First-principles data

According to DFT (LDA), fcc Ca in Fm-3m has an effective isotropic shear modulus μ of 7.00 GPa, a polycrystalline elastic modulus E of 18.7 GPa, an isotropic transverse contraction ratio of 0.338, a C11 of 23.7 GPa, a C12 of 17.1 GPa and a C13 of 17.1 GPa. In experiments on it, the shear modulus is 7.4 GPa (fcc), the Young's modulus is 20 GPa (fcc), the Poisson's ratio is 0.31 (348 K), the C11 is 22.8 GPa (single crystal) and the C12 is 18 GPa.

At the DFT (r2SCAN) level, Os2Si3 in Pbcn shows a cell volume per atom of 14.0 Å^3/atom. Measurements on Os2Si3 (Pbcn) find a volume of 13.74 Å³/atom (diffraction).

According to PET-OMATPES (a learned potential that was trained on r²SCAN), at its own relaxed structure and not DFT's, B2 YRh has a formation energy of -0.90 eV/atom. When YRh (Pm-3m) is measured, the formation enthalpy is -152 kJ/mol.

At the DFT (PBEsol) level, NaCl-type potassium iodide shows a formation energy of -1.47 eV/atom. When KI (Fm-3m) is measured, the formation enthalpy is -327.9 kJ/mol (298 K).